Simulation summary

[r2SCAN] Fe2O4Sr (Pnma): V/N = 11.3 A^3/atom; vs experiment: Fe2O4Sr (P21/c): volume = 14.32 Å³/atom (diffraction)
[PBEsol] Ba2Pd2Au (Cmce): V/N = 25.3 A^3/atom
[r2SCAN] AgBaNa (Cmcm): V/N = 37.7 A^3/atom
[r2SCAN] Ge3Si4Sr (R-3m): V/N = 22.5 A^3/atom
[r²SCAN+rVV10] AgAl3Sb2Te2 (P-4m2): V/N = 29.8 A^3/atom
[HSE06] AlKMgP2 (P3m1): V/N = 23.3 A^3/atom
[r2SCAN] wurtzite silver(I) bromide: V/N = 30.5 A^3/atom; vs experiment: AgBr (Fm-3m): volume = 24.04 Å³/atom (diffraction)
[r2SCAN] Hf4N4Sc (I4/m): V/N = 12.9 A^3/atom
[r2SCAN] TiNb3O8 (P-4m2): V/N = 12.9 A^3/atom
[r²SCAN+rVV10] CsKAs (P4/mbm): V/N = 43.0 A^3/atom
[r2SCAN] cerium oxyselenide (P-3m1): V/N = 19.9 A^3/atom
[r²SCAN+rVV10] RhRuTe2TmZr (R3m): V/N = 21.2 A^3/atom